Crystal	Symmetry	System	Theory	Remark	Result	experiment
Ga2Al2BN5	R3m	-	r2SCAN-L	-	cell volume per atom 10 A^3/atom	-
CdHfSc2C	P4/mmm	-	PET-OMAD-S (machine-learned potential)	without LO-TO splitting	highest phonon wavenumber at q = 0 (without LO–TO splitting) 480 1/cm	-
laitakarite (Bi4Se3)	R-3m	+1% biaxial strain in the (0001) plane	SevenNet-0+D3(BJ) (machine-learned potential)	without LO-TO splitting	highest phonon wavenumber at q = 0 (without LO–TO splitting) 149 1/cm	-
Sc4PtAg3	P4/mmm	-	DFT-LDA	-	E_form -0.6 eV atom⁻¹	-
TaGdO4	P2/c	+2% biaxial strain in the (001) plane	r2SCAN0	-	cell volume per atom 13 A^3/atom	unstrained TaGdO4 (P2/c): volume 12.61 Å³/atom (diffraction)
CuGdO2	P6_3/mmc	-3% biaxial strain in the (0001) plane	r2SCAN meta-GGA	-	highest spin magnetic moment among all atomic sites 6.906 Bohr magnetons; strain-induced change in total energy 17.61 meV per atom; average in-plane stress (tensile positive) -6.069 GPa	-
TiCaBaSe4	P4/nbm	-	HSE06 hybrid DFT	-	calculated minimum direct band gap 2.891 eV	-
MgAgAsS4	I-4	-	BEEF-vdW	-	effective mass of electrons 0.32 mₑ	-
Al3BSb4	Pmm2	-	DFT (PBEsol)	-	cell volume per atom 26 A^3/atom	-
Mo3TiS6Te2	P3m1	-1.5% biaxial strain in the (0001) plane	rVV10	-	N(E) within ~0.4 eV of E_F 0.197 states/eV per atom; strain-induced change in total energy 6.008 meV per atom; average in-plane stress (tensile positive) -3.216 GPa	-
Al3P2As	P3m1	-	r2SCAN+rVV10	-	calculated minimum direct band gap 2.850 eV	-
MoMnTa8	P-1	-	r2SCAN+SOC	-	N(E) within ~0.2 eV of E_F 0.895 states/eV per atom	-
B2NP	R3m	-	GFN1-xTB (tight binding)	-	effective mass of electrons 0.70 mₑ	-
SrLa2InN	P4/mmm	-	r2SCAN meta-GGA	-	N(E) within ~0.2 eV of E_F 0.488 states/eV per atom; directionally averaged bare plasma frequency 1.921 eV; c-axis Drude plasma frequency 1.903 eV; product of resistivity and electron mean free path, averaged over directions 40.09 10⁻¹⁶ Ω m²; ρ_0λ within the basal plane 40.62 10⁻¹⁶ Ω m²; c-axis resistivity–mean free path product 39.09 10⁻¹⁶ Ω m²	-
chalcopyrite InAgSe2	-	-	DFT-LDA	without LO-TO splitting	highest phonon wavenumber at q = 0 (without LO–TO splitting) 213 1/cm	highest zone-centre phonon 219 cm⁻¹ (single crystal, polarised far-infrared reflectivity at room temperature)
Zn2HgS3	Cm	-	LDA+U	-	calculated energy gap 0.6 eV	-
Al3Pd4La	R-3m	-	DFT (PBEsol)	-	bulk elastic modulus 117 GPa	-
NbTi2Sb	Ama2	-	DFT (PBEsol)	-	Θ_D (elastic) 289.2 K	-
K2AlInTe4	I-42m	-	DFT (PBEsol)	-	C13 8.64 GPa; C33 57.54 GPa; C44 10.82 GPa; Poisson's ratio (Voigt–Reuss–Hill average) 0.245; isotropic aggregate V_P 2.782 km s⁻¹; transverse wave speed c_T in a polycrystalline solid 1.616 km s⁻¹	-
Zn3SSe2	P3m1	-	DFT (PBEsol)	-	cell volume per atom 21 A^3/atom	-
ZnLiRbF6	P312	+0.75% uniaxial strain along [0001]	LAK	doubtful: the average over energy may be far from the value at the Fermi level itself, and can even change the other way	N(E) within ~0.2 eV of E_F 1.130 states/eV per atom	-
NbYO4	C2/m	-	PET-OMAD-S+D3(BJ) (machine-learned potential)	-	cell volume per atom 15 A^3/atom	NbYO4 (C2/c): volume 12.36 Å³/atom (diffraction)
Pb2Ge2STe3	R3m	-	TASK	-	calculated minimum direct band gap 1.474 eV	-
Na2LaBiTe2S2	P2/m	-	DFT (PBEsol)	doubtful: the cell and its end members may not have kept one structure	energy of mixing ΔE_mix (reference states: Na2LaBiTe4 and Na2LaBiS4, both in space group P2/m) 29.44 meV per atom	-
Ga2Ba2O5	C2/m	-	r2SCAN meta-GGA	-	crystallographic density D_x 6.076 g/cm3; mean nearest-neighbour distance 2.041 Å; unit-cell edge length a 10.79 Å; b-axis length 4.037 Å; c-axis length 6.368 Å; lattice parameter β (conventional cell) 103.1 deg	-
ordered Cd0.2Hg0.8Se	Imm2	-	r2SCAN meta-GGA	-	E_form -0.4 eV atom⁻¹	-
CrMgSr2O6	I4/m	-	WC	doubtful: it includes the strain energy of another functional's geometry	E_form -2.5 eV atom⁻¹	-
Al2Ni	Cmmm	-	DFT-LDA	-	N(E) within ~0.2 eV of E_F 0.417 states/eV per atom	-
Bi3Mg4K	R-3m	-	r2SCAN meta-GGA	-	harmonic mean of the directional hole effective masses 0.159 mₑ	-
AgLiBeGeS4	I-4	-	DFT (PBEsol)	-	bulk elastic modulus 63 GPa	-
MnNi	Pmma	on the lattice of MnPt	r2SCAN meta-GGA	-	N(E) within ~0.4 eV of E_F 0.639 states/eV per atom; highest Γ-point phonon frequency of the simulation cell 194.7 1/cm; highest spin magnetic moment among all atomic sites 4.186 Bohr magnetons	-
GaSb3Se3Te3	Pm	-	BEEF-vdW	doubtful: so small a gap may close between the k-points	calculated energy gap 0.1 eV	-